Computed values

orthorhombic TaNb2N3 (Pmn2_1, orthorhombic), biaxially strained by -0.8% in the (001) plane; PET-OMAD-S (machine-learned potential); volume 11 Å³ per atom
hexagonal BaCuP (P6_3/mmc, hexagonal), under an applied pressure of 1 GPa; MACE-MPA-0 (machine-learned potential); volume 23 Å³ per atom
trigonal CdZnTe2 (P3m1, trigonal); DFT-PBE; volume 33 Å³ per atom
hexagonal WSi2 (P6222), +1.5% biaxial strain in the (10-10) plane; DFT-PBEsol; volume 14 Å³ per atom; vs experiment: unstrained WSi2 (I4/mmm): volume 13.48 Å³/atom (diffraction)
tetragonal NaMnBi (P4/nmm, tetragonal); DFT-PBE; volume 26 Å³ per atom
orthorhombic MoAg (Cmmm, orthorhombic); PW91+SOC; volume 16 Å³ per atom
orthorhombic Lu3Mn2Pb2Ge (Cmcm, orthorhombic); DFT-PBE; volume 22 Å³ per atom
tetragonal BaCaHfTiO6 (I-4, tetragonal); PET-OMAD-S+D3(BJ) (machine-learned potential); volume 12 Å³ per atom
trigonal AlBNP (P3m1, trigonal); PW91; volume 12 Å³ per atom
orthorhombic Pb2BiNbO6 (Amm2, orthorhombic), +2% uniaxial strain parallel to [001]; DFT-PBE; volume 18 Å³ per atom
monoclinic Al2TaNbO8 (Cm, monoclinic); SevenNet-l3i5 (machine-learned potential); volume 12 Å³ per atom
monoclinic TiWN (Cm, monoclinic); vdW-DF-C09; volume 12 Å³ per atom
monoclinic SiSn (Cm, monoclinic), biaxially strained by +1% in the (100) plane; DFT-PBEsol; volume 27 Å³ per atom
As2SeTe2 (C2/m); PBE+D4; volume 26 Å³ per atom
orthorhombic Al2PAs (Pmn2_1, orthorhombic); DFT (LDA); volume 21 Å³ per atom
NbVZn4 (P63/mmc); DFT-PBE; volume 15 Å³ per atom